Simulation summary

r²SCAN run on As1 Ga1 (space group F-43m, No. 216), ordered alloy with C substituting for 1 of 8 As atoms, charge-neutral Ga8As7C cell with F-43m symmetry, under [111] uniaxial tensile stress, remaining stresses zero (remark: on a k-mesh that may miss the band edges) finished: calculated band gap (from the highest filled to the lowest empty level, so zero if the guest adds carriers, at 0% tensile strain) = 0.00 eV, calculated band gap (from the highest filled to the lowest empty level, so zero if the guest adds carriers, at 1% tensile strain) = 0.00 eV, calculated band gap (from the highest filled to the lowest empty level, so zero if the guest adds carriers, at 2.5% tensile strain) = 0.00 eV, calculated band gap (from the highest filled to the lowest empty level, so zero if the guest adds carriers, at 5% tensile strain) = 0.00 eV, calculated band gap (from the highest filled to the lowest empty level, so zero if the guest adds carriers, at 7.5% tensile strain) = 0.00 eV, calculated band gap (from the highest filled to the lowest empty level, so zero if the guest adds carriers, at 10% tensile strain) = 0.00 eV
r²SCAN run on Nb1 P1 (space group I41md, No. 109), freestanding [100]-oriented nanowire, 0.49 nm in diameter,, Nb2P2 per period, 4 atoms in total finished: calculated band gap = 0.30 eV; vs experimental value: undoped Nb1 P1 (I41md): band gap 0 eV (a metal, no gap)
r²SCAN run on Σ83 (735)[11-2] symmetric tilt grain boundary in diamond-cubic Ge (remark: from thin grains and few k-points, so it can be tenths of an eV off; may depend on the cell's size) finished: calculated band gap = 0.00 eV
HSE run on Σ5 (430)/(100)[001] asymmetric tilt grain boundary in diamond-cubic Si (remark: from thin grains and few k-points, so it can be tenths of an eV off) finished: calculated band gap = 1.29 eV, highest occupied level relative to the bulk valence band maximum = -0.10 eV, lowest empty level relative to the bulk conduction band minimum = 0.08 eV
r²SCAN run on In1 P1 (space group F-43m, No. 216), cleavage along the (110) plane, interlayer spacing 2.09 Å at the cut, mixed In/P termination on both faces (remark: on a k-mesh that may miss the band edges) finished: calculated band gap (at a rigid opening of 1.05 Å) = 0.66 eV, calculated band gap (at a rigid opening of 1.4 Å) = 0.56 eV, calculated band gap (at a rigid opening of 1.9 Å) = 0.48 eV, calculated band gap (at a rigid opening of 2.6 Å) = 0.46 eV, calculated band gap (at a rigid opening of 3.6 Å) = 0.50 eV
r²SCAN run on C1 Si1 (space group P63mc, No. 186), 4H, (0001)[2-1-10] shear, all other stress components relaxed (remark: on a k-mesh that may miss the band edges) finished: calculated band gap (at 0% shear strain) = 2.61 eV, calculated band gap (at 1.4% shear strain) = 2.56 eV, calculated band gap (at 3.5% shear strain) = 2.43 eV, calculated band gap (at 7% shear strain) = 2.16 eV, calculated band gap (at 10.5% shear strain) = 1.85 eV, calculated band gap (at 14% shear strain) = 1.51 eV
HSE06 on r2SCAN geometries run on AlN (space group P63mc), wurtzite structure, under a constant hydrostatic tension of 2 GPa, in shear on (0001) along [1-100], other stresses relaxed, stress and strain counted from the hydrostatic state (remark: on a coarse k-mesh that may miss the band edges) finished: band gap (at r2SCAN's highest stress) = 4.41 eV
HSE run on free-standing monolayer PdS2 (pentagonal) finished: calculated band gap = 2.19 eV